Computed values

Task: estimate the r²SCAN result for In1 Ta3 in Cmmm.
Answer: computed band gap 0.00 eV

Task: estimate the TASK result for post-perovskite CaPtO3.
Answer: computed band gap 1.82 eV

Q: What does HSE give for Hf1 O4 Si1 in P-421m?
A: The computed band gap is 4.82 eV.
When Hf1 O4 Si1 (amorphous) is measured, the band gap is 6.0 eV.

Q: What does HSEsol give for Cu1 Ga2 Li1 Se4 in I-4?
A: The computed band gap is 2.16 eV.

Q: What does LDA give for C4 Ge2 Pb5 Sn1 in P1?
A: The computed band gap is 0.00 eV.

Task: estimate the HSEsol result for Ge1 Pt1 Zr1 in P63mc.
Answer: computed band gap 0.00 eV

Task: estimate the SG4 result for Cd1 In1 Sr1 in C2/m.
Answer: computed band gap 0.00 eV

Q: What does TASK give for Al3 In2 P3 Sb2 in R3m (keeping the Ga2Al3P3Sb2 lattice)?
A: The computed band gap is 0.22 eV.

Task: estimate the LAK result for Al1 Au1 S2 in P2/c.
Answer: computed band gap 1.19 eV

Q: What does rMS-RPBEl give for C1 Ge1 Si1 in Imm2?
A: The computed band gap is 0.00 eV.

Q: What does r2SCAN-L give for rock-salt ZrN in Fm-3m (-2.4% biaxial strain in the (111) plane)?
A: The computed band gap is 0.00 eV.
Measurements on unstrained ZrN (NaCl type, Fm-3m) find a band gap of 0 eV (a metal, no gap).

Q: What does B1WC give for Sr2PdSe in R-3m (on the lattice of Ba2PdSe)?
A: The computed band gap is 1.25 eV.

Q: What does DD-RSH-CAM give for As1 Ge2 P1 Se2 in P-1?
A: The computed band gap is 1.20 eV.

Task: estimate the HSE result for Be1 Cd1 Se1 Te1 in Pmm2 (uniaxial ε_[001] = +1.5%, ε⊥ = 0).
Answer: computed band gap 1.76 eV

Q: What does PBEsol+SOC give for C5 Si4 Zr1 in P3m1?
A: The computed band gap is 0.98 eV.

Q: What does PBEsol+D3 give for CuPt-type In0.5Al0.5P (-2% (0001) biaxial strain)?
A: The computed band gap is 1.04 eV.
In experiments on In0.5Al0.5P (zincblende random alloy, F-43m), the smallest direct gap is 2.6 eV (film, low-temperature optical absorption).

Q: What does HISS give for Sr2CaAu3Si6 in C2/m?
A: The computed band gap is 0.00 eV.

Q: What does DD-r2SCANH give for Cl2 Ga1 I3 Na4 in Cm?
A: The computed band gap is 5.33 eV.

Q: What does WC give for Ta5 V1 in Cmmm (+2.25% (010) biaxial strain)?
A: The computed band gap is 0.00 eV.

Task: estimate the LDA result for ordered TiS0.5Se1.5 in P-3m1.
Answer: computed band gap 0.00 eV

Q: What does optPBE-vdW give for Ti3VCN3 in R3m?
A: The computed band gap is 0.00 eV.

Task: estimate the HSE result for Al1 Ba2 O6 Ta1 in Fm-3m (at 15 gigapascals).
Answer: computed band gap 4.89 eV

Task: estimate the DD-RSH-CAM result for H1 N1 Sr2 in R3m (keeping the Ba2NH lattice).
Answer: computed band gap 3.04 eV

Q: What does evGW@r2SCAN give for La2 O6 Pd1 Zn1 in R-3?
A: The computed band gap is 3.59 eV.

Q: What does HISS give for Gd1 O4 V1 in P4/nbm (uniaxially strained by -3% along [110])?
A: The computed band gap is 4.47 eV.

Q: What does HSE give for Al1 Mg1 Sn2 Y1 in P3m1 (keeping the MgYAlGe2 lattice)?
A: The computed band gap is 0.00 eV.

Q: What does HSE give for ordered Ge1.5Sn1.5C in Pmm2?
A: The computed band gap is 0.00 eV.

Task: estimate the HSE result for ScTiZr6Cu4 in I4mm (+2.4% biaxial strain in the (001) plane).
Answer: computed band gap 0.00 eV

Q: What does HISS give for Ba2 Ga1 Ni3 in Pmm2?
A: The computed band gap is 0.00 eV.

Task: estimate the HSE result for Ru2 Y2 Zn1 in Immm.
Answer: computed band gap 0.00 eV

Q: What does HISS give for Pb1 Se2 in Pa-3?
A: The computed band gap is 1.17 eV.

Task: estimate the HISS result for Mo3 Ru4 Ti1 in P-6m2.
Answer: computed band gap 0.00 eV